DFT results

With LDA, we obtain for Ca2NbTiO6 (space group P4/mmm) (remark: doubtful: it includes the strain energy of another functional's geometry) a ΔE<sub>f</sub> of -3.31 eV/atom. With GGA-PBE, we obtain for orthorhombic MoO<sub>4</sub>Si (space group Cmmm) a ΔE<sub>f</sub> of -2.11 eV/atom. Calculations on monoclinic As<sub>3</sub>Ga<sub>5</sub>InSb<sub>3</sub> (space group Cm) with GGA-PBE yield a ΔE<sub>f</sub> of -0.22 eV/atom. Calculations on orthorhombic MgO<sub>3</sub>Zn<sub>2</sub> (space group Cmc2<sub>1</sub>) with GGA-PBEsol (remark: doubtful: it includes the strain energy of another functional's geometry) yield a ΔE<sub>f</sub> of -1.90 eV/atom. With LAK, we obtain for monoclinic NbO<sub>10</sub>TaV<sub>2</sub> (space group Pm) (remark: doubtful: it includes the strain energy of another functional's geometry) a ΔE<sub>f</sub> of -2.68 eV/atom. With GGA-PBE, we obtain for trigonal CCrMoN (space group P3m1) (remark: doubtful) a ΔE<sub>f</sub> of -0.23 eV/atom. Calculations on monoclinic AlCo<sub>8</sub>Ta<sub>3</sub> (space group C2/m) with MACE-MPA-0 (machine-learned potential) yield a ΔE<sub>f</sub> of -0.27 eV/atom. Calculations on an atomically thin sheet of triclinic arsenic(III) sulfide (space group P-1) (1L) with PET-MAD-S 1.6+D3(BJ) (machine-learned potential) yield a ΔE<sub>f</sub> of -0.15 eV/atom. With GGA-PBE, we obtain for monoclinic As<sub>2</sub>Cs<sub>4</sub>PSb<sub>3</sub> (space group Cm) a ΔE<sub>f</sub> of -0.41 eV/atom. With PBE+D3(BJ), we obtain for monoclinic NbS<sub>2</sub>Se<sub>2</sub>Sn (space group P2/m) a ΔE<sub>f</sub> of -0.64 eV/atom. With PET-MAD-S 1.6+D3(BJ) (machine-learned potential), we obtain for monoclinic InN<sub>7</sub>Sc<sub>5</sub>Y (space group Cm) a ΔE<sub>f</sub> of -1.92 eV/atom. Calculations on monoclinic GeO<sub>4</sub>Si (space group P2<sub>1</sub>/c) with PW91 (remark: doubtful: it includes the strain energy of another functional's geometry) yield a ΔE<sub>f</sub> of -2.02 eV/atom. Calculations on Al1 Ga1 In2 N8 Sc4 (space group No. 42) with r²SCAN yield a ΔE<sub>f</sub> of -1.21 eV/atom. Calculations on rhombohedral AlGa<sub>2</sub>InO<sub>6</sub> (space group R3) with SevenNet-0+D3(BJ) (machine-learned potential) yield a ΔE<sub>f</sub> of -2.14 eV/atom. Calculations on tetragonal NbO<sub>6</sub>Sr<sub>2</sub>Zr (space group P4/m) with MACE-MPA-0 (machine-learned potential) yield a ΔE<sub>f</sub> of -3.13 eV/atom. Calculations on an atomically thin sheet of S<sub>3</sub>SeSnZr with GGA-PBE (remark: doubtful: it includes the strain energy of another functional's geometry) yield a ΔE<sub>f</sub> of -0.87 eV/atom. With GGA-PBEsol, we obtain for orthorhombic HfO<sub>6</sub>SnSr<sub>2</sub> (space group Pmna) a ΔE<sub>f</sub> of -2.93 eV/atom. Calculations on hexagonal GaPTa (space group P-62m) with GGA-PBEsol yield a ΔE<sub>f</sub> of -0.25 eV/atom. With PW91, we obtain for rock-salt niobium monocarbide (space group Fm-3m) (remark: doubtful: it includes the strain energy of another functional's geometry) a ΔE<sub>f</sub> of -0.63 eV/atom. Experiment gives NbC (Fm-3m) a formation enthalpy of -0.731 eV per atom. Calculations on tetragonal Au<sub>3</sub>Ti (space group I4/mmm) with revPBE (remark: doubtful: it includes the strain energy of another functional's geometry) yield a ΔE<sub>f</sub> of -0.29 eV/atom. With GGA-PBEsol, we obtain for trigonal Cd<sub>2</sub>MgS<sub>4</sub>Zn (space group P3m1) a ΔE<sub>f</sub> of -0.85 eV/atom. With PBE+rVV10L, we obtain for orthorhombic CoNi<sub>4</sub>Si<sub>10</sub> (space group Immm) (remark: doubtful: it includes the strain energy of another functional's geometry) a ΔE<sub>f</sub> of -0.41 eV/atom. Calculations on Mg6SiGe2 (space group Immm) with GGA-PBE yield a ΔE<sub>f</sub> of -0.23 eV/atom. Calculations on InSb2Se4Br (space group C2/m) with LDA (remark: doubtful: it includes the strain energy of another functional's geometry) yield a ΔE<sub>f</sub> of -0.50 eV/atom. With GGA-PBEsol, we obtain for monoclinic SSeSi (space group Pc) (remark: doubtful: it includes the strain energy of another functional's geometry) a ΔE<sub>f</sub> of -0.52 eV/atom. With AM05, we obtain for trigonal AlGaNP (space group P3m1) (remark: doubtful: it includes the strain energy of another functional's geometry) a ΔE<sub>f</sub> of -0.46 eV/atom. Calculations on HgZnSeTe (space group R3m) with GGA-PBEsol yield a ΔE<sub>f</sub> of -0.34 eV/atom. With PET-OMat-S (machine-learned potential), we obtain for tetragonal Fe<sub>2</sub>Ge<sub>2</sub>La (space group I4/mmm) a ΔE<sub>f</sub> of -0.46 eV/atom. With rVV10, we obtain for trigonal Nb<sub>3</sub>S<sub>8</sub>Ta (space group P-3m1) a ΔE<sub>f</sub> of -1.15 eV/atom. Calculations on an atomically thin sheet of rhombohedral lead(II) bromide (space group R-3m) (1L) with PET-OMat-S (machine-learned potential) (remark: doubtful: it includes the strain energy of another functional's geometry) yield a ΔE<sub>f</sub> of -1.08 eV/atom. Calculations on monoclinic Al<sub>3</sub>As<sub>3</sub>GaIn<sub>2</sub>P<sub>3</sub> (space group Cm) with GGA-PBEsol yield a ΔE<sub>f</sub> of -0.36 eV/atom. Calculations on an atomically thin sheet of monoclinic Bi<sub>2</sub>Br<sub>3</sub>I<sub>3</sub> (space group Cm) (1L) with LDA (remark: doubtful: it includes the strain energy of another functional's geometry) yield a ΔE<sub>f</sub> of -0.86 eV/atom.